Calculated properties

Crystal; Space group; System; Functional; Atomic volume [Å3/atom]; expt.
FePd5; P4/mmm; -; EAM (force field); 14.2; -
InPPd₂Zr₂; I4̄2d; -; LDA; 18.8; -
InPdSn; P4mm; pressurized to 4 GPa; r²SCAN; 20.2; -
ordered Cs₀.₅K₀.₅CaSb; P4mm; -; r²SCAN; 41.8; -
ordered Sn₀.₅Ge₀.₅C₅; P3m1; -; r²SCAN; 9.1; -
F₂HK; R3̄m; -; GGA-PBEsol; 16.9; F2HK (I4/mcm): volume = 13.68 Å³/atom (diffraction)
Co₃Pd₅; P4/mmm; -3% biaxial strain parallel to (001); LDA; 12.5; -
HfZr2Pt4Ge4; Immm; -; GGA-PBEsol; 16.9; -
Co4Ni3Ga; I4/mmm; +1% biaxial strain in the (001) plane; GGA-PBEsol; 10.8; -
CoZr4N5; I4/m; spins alternating (110) planes; r²SCAN; 11.7; -
PoZr; P6₃/mmc; +0.5% strain applied along the [11̄00] axis; PBEsol+SOC; 25.2; unstrained PoZr (P63/mmc): volume = 24.30 Å³/atom (diffraction)
Ag₂CuSbSe₄; Amm2; -; GGA-PBEsol; 23.2; -